Calculated properties

O4SiSn (P21, no. 4), +3% biaxial strain in the (001) plane by PBEsol → mean atomic volume 18.7 Å3/atom
rutile (titanium dioxide), +2% uniaxial strain along [100] by GFN1-xTB (tight binding) → mean atomic volume 9.3 Å3/atom; vs experiment: unstrained TiO2 (P42/mnm): volume 10.39 Å³/atom (diffraction)
CuInO2 (R3m) by MACE-MPA-0 (machine-learned potential) → mean atomic volume 14.3 Å3/atom; vs experiment: CuInO2 (R-3m): volume 13.60 Å³/atom (diffraction)
Sb2Sc2Se3Te3 (Cm, no. 8) by rev-vdW-DF2 → mean atomic volume 28.9 Å3/atom
Ge3Si5Sn2 (R3m, no. 160), -2.4% uniaxial strain along [0001] by r2SCAN → mean atomic volume 23.3 Å3/atom
HfSSe (P3m1), +1.5% uniaxial strain along [1-100] by PBE+D3(BJ) → mean atomic volume 23.1 Å3/atom
δ-TaN (Fm-3m) by RPBE → mean atomic volume 10.9 Å3/atom; vs experiment: TaN (P6/mmm): volume 11.28 Å³/atom (diffraction)
gallium aluminum oxide (GaAlO3) (R3c, no. 161), at 2.5 GPa by PBEsol → mean atomic volume 9.0 Å3/atom
niccolite (nickel arsenide) by LDA → mean atomic volume 13.5 Å3/atom; vs experiment: volume 14.07 Å³/atom (diffraction)
GaInPSb (C2/m) by PBEsol → mean atomic volume 21.3 Å3/atom
barium ruthenium niobium oxide (Ba2RuNbO6) (P4/mmm, no. 123), -1.5% biaxial strain in the (110) plane by vdW-DF2 → mean atomic volume 14.3 Å3/atom
Ni4GeSi3 (R3) by vdW-DF-C09 → mean atomic volume 11.7 Å3/atom
K2SnO3 (potassium stannate) (Pnma, no. 62), +3% biaxial strain in the (100) plane by MACE-MPA-0 (machine-learned potential) → mean atomic volume 19.5 Å3/atom; vs experiment: unstrained K2SnO3 (Pnma): volume 17.66 Å³/atom (diffraction)
In4As3P (P-43m), +1.5% uniaxial strain along [001] by PBEsol → mean atomic volume 27.6 Å3/atom
Ge2Ni3Pt5Si6 (Pm, no. 6) by r2SCAN → mean atomic volume 14.2 Å3/atom
calcium titanium tin oxide (Ca2TiSnO6) (P4/mmm, no. 123) by SevenNet-0 (machine-learned potential) → mean atomic volume 12.6 Å3/atom
GeSi3 (P-4m2) by LDA → mean atomic volume 20.2 Å3/atom
BGaN2 (P3m1, no. 156) by optB88-vdW → mean atomic volume 8.9 Å3/atom
lanthanum scandium sulfide (LaScS3) (Pnma, no. 62), -1.5% biaxial strain in the (010) plane by PET-MAD-S 1.6 (machine-learned potential) → mean atomic volume 22.6 Å3/atom
CdMgSSe (Pmm2, no. 25) by PBE → mean atomic volume 26.4 Å3/atom
MgCd2 intermetallic (C2/m, no. 12) by MACE-MPA-0 (machine-learned potential) → mean atomic volume 21.9 Å3/atom
barium strontium titanium oxide (Ba2SrTi3O9) (P4/mmm, no. 123), -0.5% uniaxial strain along [001] by r2SCAN → mean atomic volume 12.4 Å3/atom
strontium zirconium tin oxide (Sr2ZrSnO6) (Pmna, no. 53) by PBE → mean atomic volume 13.9 Å3/atom
Ruddlesden-Popper barium orthoplumbate by PBE → mean atomic volume 18.5 Å3/atom; vs experiment: volume 17.44 Å³/atom (diffraction)
lanthanum yttrium gallium oxide (LaY2GaO6) (P3m1, no. 156) by PBE → mean atomic volume 13.6 Å3/atom
Hg2SSe (R3m, no. 160) by PBE (remark: doubtful) → mean atomic volume 28.9 Å3/atom
AlAs2B (P-3m1, no. 164) by LDA → mean atomic volume 17.0 Å3/atom
Ti2PtAl5 (P2) by PBEsol → mean atomic volume 15.5 Å3/atom
TiMoN (Imma), -1% uniaxial strain along [010] by PET-OMAD-S (machine-learned potential) → mean atomic volume 11.7 Å3/atom
LiSi (lithium monosilicide) (Immm, no. 71) by PET-OMat-S (machine-learned potential) → mean atomic volume 19.1 Å3/atom; vs experiment: LiSi (I41/a): volume 15.70 Å³/atom (293 K, diffraction)
La2IrSn4 intermetallic (Amm2, no. 38), +3% biaxial strain in the (010) plane by PBE → mean atomic volume 28.2 Å3/atom
body-centered tetragonal tin (I4/mmm, no. 139) by r2SCAN → mean atomic volume 26.9 Å3/atom; vs experiment: volume 29.51 Å³/atom (diffraction)